Computed values

crystal; symmetry; case; lab value; method; remark; result
Ga2AlInAs3Sb; Cm; ε_biax = +2% in the (100) plane; -; PET-OMat-S (machine-learned potential); -; volume 27.4 Å³/atom
La4SeS3At4; Cm; -; -; PET-MAD-S 1.6+D3(BJ) (machine-learned potential); -; "shear modulus (Hill average) 10.34 GPa; Young's modulus (Hill average) 26.61 GPa; highest zone-centre vibration of the computed cell 271.9 cm⁻¹; energy of mixing from LaSAt and LaSeAt in the R-3m structure 3.498 meV/atom; Poisson's ratio (Hill average) 0.287"
Rb3LuCl6; R-3; -; -; HISS; -; computed band gap 7.12 eV
lithium gallium selenide (LiGaSe2); P-4m2; -; LiGaSe2 (Pna21): band gap = 3.3 eV (powder, diffuse reflectance); r2SCAN50; -; computed smallest direct gap 5.026 eV
Zn2HfO4; Imma; -; -; HSE06; -; volume 11.8 Å³/atom
HfZrNiGa3; R3m; -; -; optPBE-vdW; -; "density of states within about 0.4 eV of the Fermi level 0.803 states/eV per atom; energy of mixing from Hf2NiGa3 and Zr2NiGa3 in the R-3m structure 1.371 meV/atom"
B3P2Sb; P3m1; +1.5% biaxial strain in the (0001) plane; -; r2SCAN; -; strain normal to the (0001) plane -0.320 %
CaMgZn2Al; I-4m2; +0.75% biaxial strain in the (001) plane; -; r2SCAN; -; "density of states within about 0.2 eV of the Fermi level 0.459 states/eV per atom; energy relative to the unstrained cell 0.563 meV/atom; mean in-plane stress, positive in tension 0.570 GPa"
Ga5AlP2As4; R3; ε_[1-100] = +3.6%, uniaxial; -; r2SCAN; without LO-TO splitting; top optical phonon 406 cm-1
ScGaAu2O6; P2/m; -; -; LDA; -; volume 11.8 Å³/atom
karrooite (magnesium dititanate); -; -; volume = 11.37 Å³/atom (diffraction); PET-OMat-S+D3(BJ) (machine-learned potential); -; volume 11.5 Å³/atom
BaInBi; P3m1; -; -; rSCAN; -; energy of formation -0.74 eV/atom
Sn3Si7; I-4m2; -1.5% biaxial strain in the (001) plane, other dimensions held; -; SevenNet-0 (machine-learned potential); without LO-TO splitting; top optical phonon 443 cm-1
WNbS2Se2; P-6m2; -; -; r2SCAN+D3(BJ); -; lowest optical phonon at the zone centre (negative if imaginary) 23.24 cm⁻¹
NbPt2S2Se4; P3m1; -; -; r2SCAN+rVV10; -; density of states within about 0.2 eV of the Fermi level 0.291 states/eV per atom
Al3NP2; Imm2; at 15 GPa; -; HSE06; -; "lattice constant a 3.461 Å; lattice constant b 10.60 Å; lattice constant c 4.829 Å; density 2.941 g/cm³; mean distance to the nearest neighbour 1.998 Å; shortest distance from N to its first shell of neighbours 1.850 Å"
MgCdZn2TeS3; Cm; -; -; r2SCAN; -; mean electron mass 0.20 m_e
YGe3; Cmcm; ε_biax = +2.4% in the (010) plane; -; rev-vdW-DF2; -; volume 21.9 Å³/atom
In3Ga5Se5S3; P3m1; ε_biax = +1.5% in the (0001) plane; -; MACE-MPA-0+D3(BJ) (machine-learned potential); -; volume 26.1 Å³/atom
MgZn2S3; P3m1; +1% biaxial strain in the (0001) plane; -; PBEsol; without LO-TO splitting; top optical phonon 374 cm-1
ordered InTe0.5S2.5; P1; -; -; PBEsol; -; volume 27.7 Å³/atom
GaAl3As2Sb2; P-4m2; -; -; PET-MAD-S 1.6 (machine-learned potential); -; volume 25.9 Å³/atom
TiTaNbAl5; P4/mmm; -; -; PET-OMat-S (machine-learned potential); -; "elastic constant C44 82.84 GPa; Poisson's ratio (Hill average) 0.285"
BiCuO2; P63/mmc; -; -; PET-OMat-S+D3(BJ) (machine-learned potential); -; "elastic constant C44 7.38 GPa; Poisson's ratio (Hill average) 0.416; longitudinal speed of sound in a polycrystal 4.247 km/s; transverse speed of sound in a polycrystal 1.614 km/s; elastic Debye temperature 211.0 K"